As measured, LiNbO3 (R3c) has a volume of 10.63 Å³/atom (293 K, diffraction). PET-OMat-S+D3(BJ) (machine-learned potential) predicts that ferroelectric lithium metaniobate has a mean atomic volume of 10.7 Å^3/atom.
r2SCAN+rVV10 predicts that orthorhombic VCoCu (space group Imm2, no. 44) has a mean atomic volume of 11.3 Å^3/atom.
In experiments on HfGeO4 (I41/a), the volume is 10.34 Å³/atom (diffraction). MACE-MPA-0+D3(BJ) (machine-learned potential) predicts that orthorhombic hafnium germanate (HfGeO4) (space group Ima2, no. 46) has a mean atomic volume of 26.9 Å^3/atom.
Experimentally, PtS2 (P-3m1) has a volume of 18.26 Å³/atom (diffraction). r2SCAN+rVV10 gives trigonal platinum disulphide (PtS2) (space group P-3m1, no. 164) (remark: doubtful: it relaxed to a cell whose proportions differ from the given one's by over 8%) a mean atomic volume of 18.7 Å^3/atom.
PBE+D3(BJ) predicts that trigonal AgCuAl3 (space group P3m1, no. 156) has a mean atomic volume of 15.9 Å^3/atom.
When MnBi (P63/mmc) is measured, the volume is 24.50 Å³/atom (diffraction). GGA-PBE gives hexagonal manganese bismuthide (MnBi) (space group P6_3/mmc, no. 194) a mean atomic volume of 23.0 Å^3/atom.
GGA-PBEsol predicts that rhombohedral Zn6S4TeSe (space group R3, no. 146) has a mean atomic volume of 21.0 Å^3/atom.
Measurements on LuGa3 (Pm-3m) find a volume of 18.11 Å³/atom (diffraction). MACE-MPA-0 (machine-learned potential) predicts that LuGa3 (space group Pm-3m) has a mean atomic volume of 18.6 Å^3/atom.
MACE-MPA-0 (machine-learned potential) predicts that cubic Ge5C3 (space group P-43m, no. 215) has a mean atomic volume of 14.6 Å^3/atom.
GGA-PBE gives tetragonal HfWO4 (space group P4/mmm, no. 123) a mean atomic volume of 10.5 Å^3/atom.
In experiments on FePt (P4/mmm), the volume is 13.70 Å³/atom (diffraction). MEAM (force field) predicts that fct iron platinum has a mean atomic volume of 13.3 Å^3/atom.
MACE-MPA-0 (machine-learned potential) gives orthorhombic Sn2GeHfO8 (space group Pmmm, no. 47) a mean atomic volume of 11.9 Å^3/atom.
PET-MAD-S 1.6 (machine-learned potential) gives orthorhombic In3GaTe4 (space group Cmcm, no. 63) a mean atomic volume of 32.5 Å^3/atom.
In experiments on OsO2 (P42/mnm), the volume is 10.75 Å³/atom (diffraction). GGA-PBEsol predicts that rutile osmium(IV) oxide has a mean atomic volume of 10.6 Å^3/atom.
PET-OMat-S (machine-learned potential) predicts that monoclinic Li4NiPdAs4 (space group C2/m, no. 12) has a mean atomic volume of 17.7 Å^3/atom.
SevenNet-0 (machine-learned potential) gives rhombohedral PtHg2GaPb2 (space group R-3m, no. 166) (remark: doubtful: it relaxed to a cell whose proportions differ from the given one's by over 8%) a mean atomic volume of 26.7 Å^3/atom.